Zn6Cd2SeS5Te2 (Cm, no. 8) by r2SCAN => directional harmonic mean hole mass ⟨1/m_h*⟩⁻¹ 0.325 m_0, CdZn3Se3Te–CdZn3S3Te mixing energy (Imm2 endmembers as reference) 0.746 meV atom⁻¹
HgBaAsF (P4/nmm, no. 129) by r2SCAN => cell volume per atom 23.4 Å3/atom
Mo5W4Zr (P4/mmm, no. 123) by r2SCAN => a-axis lattice constant 3.179 angstrom, lattice parameter c 16.11 angstrom, crystal density 13.32 g/cc, mean distance to the closest neighbouring atom 2.737 angstrom, minimum interatomic distance 2.703 angstrom
AlIn4P5 (I-4m2, no. 119) by PBEsol => bulk modulus K 71 GPa
AlGa2P3 (C2, no. 5) by r2SCAN => minimum interatomic distance 2.362 angstrom
NiIr3 (I4/mmm, no. 139) by HISS+SOC => theoretical bandgap energy 0.00 eV
Al5Rh2Hf (I4/mmm, no. 139), neutral Hf_Al (13-fold site), 40-atom cell, from the pure elements by MACE-MPA-0 (machine-learned potential) => formation enthalpy 0.77 eV
In5NP4 (R3m, no. 160), (11-20) facet, 6.1 Å film by r2SCAN+D3(BJ)-ATM => E_surf 0.80 J/m^2
AuLaBa2 (P4mm, no. 99), (110) facet, 11.1 Å film by r2SCAN => workfunction 2.33 eV
NbTa2Sc3C6 (C2/m, no. 12), (010) facet, 4.8 Å film by PBEsol => theoretical bandgap energy 0.00 eV
NaGeBiTe3 (P3m1, no. 156), (11-20) facet, 8.6 Å film by HISS => electron affinity (EA) 3.46 eV
CaMgIn (P4/nmm), (100) surface, 17.8 Å film by r2SCAN => mean distance to the closest neighbouring atom 3.091 angstrom, geometric slab thickness excluding atomic radii 15.60 angstrom, minimum interatomic distance 2.981 angstrom
ZnAg2SiTe4 (I-42m, no. 121), Ge_Si, 1 in 5 by r2SCAN => a-axis lattice constant 6.095 angstrom, lattice parameter c 12.96 angstrom, doped-site bond distance d_avg, averaged over the 4 nearest neighbours 2.631 angstrom, relative change in volume per atom 0.454 %
ZrNb3C3 (R3m), (11-20) surface, 7.9 Å film by rMS-RPBEl (remark: doubtful: it includes the strain energy of another functional's geometry) => E_surf 2.80 J/m^2
CsIO3 (Pmn2_1, no. 31) by LDA => theoretical largest energy gap near the Fermi level 3.069 eV, theoretical E_LUMO − E_HOMO 3.069 eV [experimental value: CsIO3 (R3m): band gap 4.2 eV (powder)]
Mg3CdO4 (Pmn21), Cu substituting for Cd, 1 in 4 by PET-OMat-S (machine-learned potential) => substitution energy E_sub 1.83 eV
VTa2 (P4/mmm, no. 123) by optB88-vdW => theoretical bandgap energy 0.00 eV
SnNi2U2 (P4/mbm, no. 127), Co_Ni, 25% Co by PBEsol => a-axis lattice constant 6.687 angstrom, lattice parameter c 3.965 angstrom, doped-site bond distance d_avg, averaged over the 9 nearest neighbours 2.703 angstrom, relative change in volume per atom -0.972 %
AuNiPd2 (P4/mmm, no. 123), Li_Au, 1 in 8 by r2SCAN (remark: doubtful: it includes the strain energy of another functional's geometry) => substitution energy E_sub -0.95 eV
GeC (P2/m), sheet, 1 layer by r2SCAN+D3(BJ) => cleavage energy E_cl 0.42 J/m^2
Cu4Rh (I4/m, no. 87), neutral O_i, 30-atom cell, Rh-rich by HSE06 (remark: doubtful: it includes the strain energy of another functional's geometry) => formation enthalpy 0.92 eV
CrRbSe2 (R3m, no. 160) by SCAN+rVV10 => theoretical largest energy gap near the Fermi level 1.381 eV, theoretical E_LUMO − E_HOMO 1.381 eV
EuHgSnS4 (Ama2), neutral Eu vacancy, 28-atom cell by HSE06 => electronic DOS in a window of about ±0.4 eV centered on the Fermi energy 0.186 states/eV per atom, spin polarization around the Fermi energy 82.40 %, total magnetization of the cell 19 μ_B, largest on-site spin moment 6.616 μ_B
AlAuTi (F-43m, no. 216), (110) facet, 12.8 Å film by r2SCAN => workfunction 4.18 eV